DFT results

| crystal | space group | system | method | result | experiment |
|---|---|---|---|---|---|
| B20 CoSi | P213 | +0.5% biaxial strain in the (001) plane | DFT (PBE) | density 6.612 g/cm³; mean distance to the nearest neighbour 2.319 Å; shortest distance from Co to its first shell of neighbours 2.319 Å; longest distance from Co to its first shell of neighbours 2.734 Å; strain normal to the (001) plane -0.387 % | unstrained CoSi (cubic, P213): density 6.6 g/cm³ |
| MnAg₂Sn | Fm3̄m | - | r2SCAN+rVV10 | volume 18 Å³ per atom | - |
| WMoN | I4₁md | -2% uniaxial strain along [110] | DFT (PBEsol) | mean transverse strain 0.694 % | - |
| ordered PtGe₀.₁₂₅Si₀.₈₇₅ | Pm | - | r2SCAN meta-GGA | density of states within about 0.4 eV of the Fermi level 0.233 states/eV per atom | - |
| ordered W₀.₅Mo₀.₅S₂ | P3̄m1 | - | rev-vdW-DF2 | volume 18 Å³ per atom | - |
| diamond-cubic Ge | Fd3̄m | - | MACE-MPA-0 (machine-learned potential) | volume 23 Å³ per atom | volume 22.64 Å³/atom (298 K, diffraction) |
| In3AlSb3As | Pmmm | +1.6% uniaxial strain along [100] | DFT (PBE) | longest distance from Al to its first shell of neighbours 2.947 Å; mean transverse strain -0.622 % | - |
| ZnV₂O₆ | C2 | +2.25% biaxial strain in the (001) plane | MACE-MPA-0 (machine-learned potential) | energy relative to the unstrained cell 4.382 meV/atom; mean in-plane stress, positive in tension 2.063 GPa | - |
| SbBr₃ | P6₃ | - | HSE06 hybrid DFT | theoretical band gap 2.8 eV | - |
| Na3CoO3 | I-43m | -0.75% uniaxial strain along [001] | SevenNet-l3i5 (machine-learned potential) | energy relative to the unstrained cell 0.138 meV/atom; uniaxial stress, positive in tension -0.374 GPa | - |
| NbAl | P6̄m2 | - | DFT (PBEsol) | density 5.884 g/cm³; mean distance to the nearest neighbour 2.852 Å; lattice constant a 2.912 Å; lattice constant c 4.606 Å; mean distance from the Nb site to its 12 nearest neighbours 2.882 Å | - |
| ordered AlP₀.₅As₀.₅ | P3m1 | on the lattice of Ga2PAs | HSE06 hybrid DFT | theoretical smallest direct gap 2.623 eV | - |